Simulation summary

LDA run on hcp Au [P63/mmc], -0.5% uniaxial strain along [11-20] finished: volume = 16.8 Å³/atom [observed: unstrained Au (P63/mmc): volume = 17.77 Å³/atom (diffraction)]
HSEsol run on Ga4AlBN2As4 [#8] finished: theoretical band gap = 0.00 eV
r2SCAN run on TaNbCo [#69] finished: density of states within about 0.2 eV of the Fermi level = 0.835 states/eV per atom, Drude plasma energy (mean over directions) = 3.567 eV, resistivity times mean free path, ρλ (mean over directions) = 12.83 10⁻¹⁶ Ω m²
HSE06 run on Sc2Co [I4/mcm] finished: theoretical band gap = 0.00 eV
HSE06 run on ZrIr2Pt [P4/mmm] finished: theoretical band gap = 0.00 eV
HSE06 run on ordered In0.25Al0.75As [#25] finished: theoretical smallest direct gap = 1.996 eV
PET-OMat-S (machine-learned potential) run on Sn3Pb3S2Se4 [#5], +1% equibiaxial strain in (010) finished: volume = 28.4 Å³/atom
r2SCAN+rVV10 run on KLuIn2Br6 [R3] (remark: doubtful: it relaxed to a cell whose proportions differ from the given one's by over 8%) finished: hole mass (harmonic mean over directions) = 2.454 m_e
PBEsol run on RbZnInBr6 [#149] finished: elastic Debye temperature = 127.2 K
LAK run on L12 Mn3Ge, [001] axis strained uniaxially by +2.4% finished: density of states within about 0.2 eV of the Fermi level = 0.949 states/eV per atom, mean Fermi velocity = 3.828 10⁵ m/s, spin polarisation near the Fermi level = -61.61 %, largest spin moment on one atom = 3.927 μB [observed: unstrained Mn3Ge (Pm-3m): ordered moment = 0.87 μB (powder, for Mn, saturation magnetisation per Mn)]
PBEsol run on sodium triniobate [#15] finished: formation energy = -2.66 eV/atom
PBEsol run on Au3Cu [#221], [111] axis strained uniaxially by -3% finished: uniaxial stress, positive in tension = -3.696 GPa
PBEsol run on SrCaAg2Ni2Si4 [#21] finished: formation energy = -0.41 eV/atom
r2SCAN-L run on CrPt [#123] (remark: not the ground state) finished: formation energy = -0.07 eV/atom
r2SCAN run on LaScNi2Sn2 [P-3m1], at 1 GPa finished: change in volume = -1.084 %
HSE06 run on ordered CdS0.6Te0.4 [#119], [001] axis strained uniaxially by -0.75% finished: lowest optical phonon at the zone centre (negative if imaginary) = 30.92 cm⁻¹
PET-OMat-S (machine-learned potential) run on SrAu4In [#216] finished: formation energy = -0.45 eV/atom
PET-OMat-S (machine-learned potential) run on HgPbF6 [#148] (remark: doubtful: it relaxed to a cell whose proportions differ from the given one's by over 8%) finished: volume = 18.0 Å³/atom
rVV10 run on Pb2NH [#164] finished: formation energy = 0.51 eV/atom
r2SCAN+SOC run on Ag3VS3Se [#160] (remark: doubtful) finished: electron effective mass = 4.00 m_e
LDA run on V2Ir3 [#71], under 12 GPa finished: theoretical band gap = 0.00 eV
PET-OMAD-S (machine-learned potential) run on BaCu2 [#227] finished: volume = 19.9 Å³/atom
PBEsol run on GaPbIO6 [P312] finished: formation energy = -1.08 eV/atom
rev-vdW-DF2 run on HfAu5 [#189] finished: formation energy = -0.33 eV/atom